{"formula": "ordered YBr1.5Cl1.5", "sg": "R3", "xc": "HSE", "calculated VBM–CBM gap [eV]": 5.39}
{"formula": "tetragonal sodium tetrathiophosphate", "sg": "P-421c", "xc": "r2SCAN+rVV10", "magnetization M [Bohr magnetons per atom]": 0.00}
{"formula": "CsIr2In6Ga3", "sg": "P6/mmm", "xc": "r²SCAN", "average volume per atom [Å^3/atom]": 22.8}
{"formula": "inverse perovskite Ba3SiO", "xc": "r2SCAN+rVV10", "E_f [eV atom⁻¹]": -1.45}
{"formula": "B2 TmMg", "sg": "Pm-3m", "xc": "PBEsol, at 300 K with vibrations", "vibrationally corrected PBEsol equilibrium volume at room temperature [Å^3/atom]": 25.79, "experiment": "volume = 25.47 Å³/atom (diffraction)"}
{"formula": "CaHfRh2", "sg": "Fm-3m", "xc": "r²SCAN", "magnetization M [Bohr magnetons per atom]": 0.00}
{"formula": "Na5AsS4F2", "sg": "Amm2", "xc": "r2SCAN, for one domain at 0 K", "absolute c-axis piezoelectric strain coefficient d33 [pC/N]": 9.1}
{"formula": "TbNi2P2", "sg": "I4/mmm", "xc": "r²SCAN", "E_f [eV atom⁻¹]": -1.10}
{"formula": "TiReTc", "sg": "P-3m1", "xc": "r²SCAN", "ρ [g/cm³]": 12.48, "ΔE vs. competing phases [meV/atom]": -8, "atomization energy per atom [eV atom⁻¹]": 6.62, "density of states at the Fermi level [per eV per atom]": 0.27}
{"formula": "copper monoiodide (CuI)", "sg": "R-3m", "xc": "r2SCAN+D4", "minimum splitting between the top two valence bands near the VBM [eV]": 0.00, "hole effective mass in the lightest direction [m_0]": 0.54, "vertical energy spacing from the valence band edge to the next band below [eV]": 0.00, "average in-plane me* [m_0]": 0.26, "experiment": "CuI (F-43m): hole mass = 1.4 m_e (from emission band temperature shift, exciton-electron collision emission)"}
{"formula": "TiBe", "sg": "Pm-3m", "xc": "isotropic Eliashberg theory in PBEsol", "superconducting transition temperature from isotropic Eliashberg theory [K]": 0.0}
{"formula": "Cd2(BF4)As", "sg": "I-42d", "xc": "r2SCAN+rVV10", "E_f [eV atom⁻¹]": -2.06}